{"formula": "NaNbO3", "sg": "R3c", "case": "(11-20) surface, 11.0 Å film", "xc": "DFT (PBEsol)", "E_vac − E_CBM [eV]": 3.99}
{"formula": "BaSeS", "sg": "Cc", "case": "(010) surface, 7.4 Å film", "xc": "HSE06@PBE", "E_vac − E_CBM [eV]": 2.39}
{"formula": "rock-salt ScN", "sg": "Fm-3m", "case": "(110) surface, 9.5 Å film", "xc": "DFT (PBEsol)", "E_vac − E_CBM [eV]": 3.03}
{"formula": "α-cristobalite SiO2(110) slab", "case": "10.5 Å thick film", "xc": "DFT (LDA)", "E_vac − E_CBM [eV]": 4.04, "lab value": "SiO2 (amorphous): electron affinity 0.9 eV (298 K)"}
{"formula": "LiNaSb2Se4(010) slab", "sg": "Cm, No. 8", "case": "14.3 Å thick film", "xc": "SCAN", "E_vac − E_CBM [eV]": 4.54}
{"formula": "SiSn(100) slab", "sg": "Imm2, No. 44", "case": "slab thickness 8.4 Å, H-passivated", "xc": "hybrid DFT (HSE06)", "E_vac − E_CBM [eV]": 3.17}
{"formula": "Cu2SnS3", "sg": "Cc", "case": "(010) surface, 11.4 Å film", "xc": "DFT (r2SCAN)", "E_vac − E_CBM [eV]": 4.80}
{"formula": "BiSb3Se4Te2", "sg": "Pm, No. 6", "case": "freestanding sheet, 1L", "xc": "HSE06@PBE", "E_vac − E_CBM [eV]": 4.42}
{"formula": "TaAlO4(001) slab", "sg": "C2/m, No. 12", "case": "6.2 Å thick film", "xc": "DFT (r2SCAN)", "E_vac − E_CBM [eV]": 2.35}
{"formula": "ZrHf3S5Se3", "sg": "Pm, No. 6", "case": "freestanding sheet, 2 ML", "xc": "PBE+D3(BJ)", "E_vac − E_CBM [eV]": 5.26}
{"formula": "α-cristobalite GeO2(001) slab", "case": "7.2 Å thick film", "xc": "PBEsol+D3(BJ)", "E_vac − E_CBM [eV]": 6.01}
{"formula": "Al2GaYN4(010) slab", "sg": "C2/m, No. 12", "case": "6.1 Å thick film", "xc": "DFT (LDA)", "E_vac − E_CBM [eV]": 2.96}
{"formula": "hexagonal diamond Si", "sg": "P63/mmc", "case": "(10-10) surface, 13.3 Å film, hydrogen-capped", "xc": "PBE0@PBE", "remark": "doubtful: differences from other cells or methods may come from unequal k-meshes, smearings or other settings", "E_vac − E_CBM [eV]": 3.18}
{"formula": "InSe(001) slab", "sg": "Pnnm, No. 58", "case": "4.1 Å thick film", "xc": "PBEsol+D3(BJ)", "E_vac − E_CBM [eV]": 4.20, "lab value": "InSe (layered, R3m): electron affinity 4.45 eV (few layers)"}
{"formula": "AlSc3N4(11-20) slab", "sg": "R-3m, No. 166", "case": "4.7 Å thick film", "xc": "SCAN", "E_vac − E_CBM [eV]": 3.35}
{"formula": "MoSTe", "case": "V_Te^{0} defect in a sheet, supercell size: 36 atoms", "xc": "DFT (PBEsol)", "remark": "doubtful", "E_vac − E_CBM [eV]": 3.88}